Compound & Space group & Case & Functional & Remark & Result & measured \\
\hline
TaNbPt2 & C2/m & - & DFT-PBEsol & - & longitudinal sound speed in the polycrystalline material 4.948 km s⁻¹; transverse acoustic velocity vT in polycrystalline form 2.648 km s⁻¹; elastic Debye temperature θD 350.0 K & - \\
W3VC2N2 & R-3m & in the unit cell of Ti3VC2N2 & DFT-HSE06 & - & calculated energy band gap 0.00 eV & - \\
Ga2Al2TeSe5 & Cm & - & HSE06+D3(BJ) & - & E_f -0.75 eV/atom & - \\
SrGaAlSe4 & P4/nbm & - & DFT-r2SCAN & - & volume per atom 27.1 Å^3/atom & - \\
Co2GeS4 & I-42m & in the unit cell of Mn2GeS4 & DFT-r2SCAN & doubtful: it relaxed to a cell whose proportions differ from the given one's by over 8% & magnetic moment 0.00 Bohr magnetons per atom & - \\
InB5P4As2 & P3m1 & - & DFT-PBEsol & - & density of states within about 0.4 eV of the Fermi energy 0.159 states/eV per atom & - \\
Na2AcLuSe4 & P2/m & - & MN15 & doubtful: the cell isn't fully relaxed & calculated energy band gap 4.12 eV & - \\
AlPO4 & I-4 & - & r2SCAN+rVV10 & - & volume per atom 14.8 Å^3/atom & volume 12.94 Å³/atom (diffraction) \\